Q: What does r²SCAN give for Nb2MoGaC2 (P6_3/mmc)?
A: The ΔEf is -0.35 eV atom⁻¹.

Q: What does r²SCAN give for the Zr6ZnIn5 (010) surface (Cmmm)?
A: The r2SCAN molecular adsorption energy of NH3 is -1.21 eV.

Q: What does r²SCAN give for the (110) surface of Cu7Al (Fm-3m)?
A: The work function is 4.46 eV.

Task: estimate the r²SCAN+rVV10 result for CsAgTe (Pmma).
Answer: G 8 GPa and elastic modulus 20 GPa

Task: estimate the GGA-PBEsol result for SrGe7P10 (P1).
Answer: G 26 GPa and elastic modulus 65 GPa

Q: What does r²SCAN give for rhombohedral perovskite KNbO3?
A: The bulk modulus B is 124 GPa.
Experimentally, KNbO3 (Amm2) has a bulk modulus of 142 GPa (high-pressure X-ray diffraction).

Q: What does r²SCAN+rVV10 give for the CaCr4C4 (310) surface (I4/m)?
A: The surface energy is 2.21 J/m².

Q: What does r²SCAN give for RbBaAg2Te4 (I4mm)?
A: The magnetic moment per atom is 0.00 μB per atom.